ZnCu2GeTe4 in I-42m, No. 121, Cd_{Cu} defect, 1 in every 8 substituted / r2SCAN meta-GGA / length of lattice vector a 6.095 Å / cell length c 12.06 Å / average distance from the impurity site to the 4 nearest atoms 2.793 Å / relative change in volume per atom 2.891 %
WC-type ZrTe / GGA-PBE / length of lattice vector a 3.795 Å / cell length c 3.890 Å / mass per unit volume 7.489 g/cm^3 / mean nearest-neighbor separation 2.930 Å / minimum atomic pair distance r_min 2.930 Å; vs measured: a = 3.76, c = 3.86 Å (diffraction)
Na2SiO3 in Cmc2_1, No. 36, P_{O} defect (4-fold site), 1 in every 18 substituted / DFT-LDA / length of lattice vector a 10.35 Å / cell length b 6.050 Å / cell length c 4.979 Å / average distance from the impurity site to the 2 nearest atoms 2.177 Å / relative change in volume per atom 5.538 %
CaF2-type CoSi2, Ni_{Co} defect, 1 in every 8 substituted / r2SCAN meta-GGA / length of lattice vector a 5.318 Å / average distance from the impurity site to the 8 nearest atoms 2.327 Å / relative change in volume per atom 0.272 %
ferroelectric LiTaO3 in R3c / GGA-PBEsol / length of lattice vector a 5.140 Å / cell length c 13.77 Å; vs measured: a = 5.153, c = 13.755 Å (rhombohedral)
ZnMg2O3 in P-3m1, No. 164, (0001) biaxial strain ε = +3% (a {111} plane of the underlying cubic structure) / GGA-PBEsol / length of lattice vector a 3.086 Å / cell length c 7.193 Å
NiAgBaP2 in I-4m2, No. 119 / GGA-PBEsol / length of lattice vector a 4.110 Å / cell length c 11.52 Å / mass per unit volume 6.242 g/cm^3 / mean nearest-neighbor separation 2.592 Å / minimum atomic pair distance r_min 2.407 Å
Sc2YN3 in P2/m, No. 10 / GGA-PBE / length of lattice vector a 5.706 Å / cell length b 3.296 Å / cell length c 8.068 Å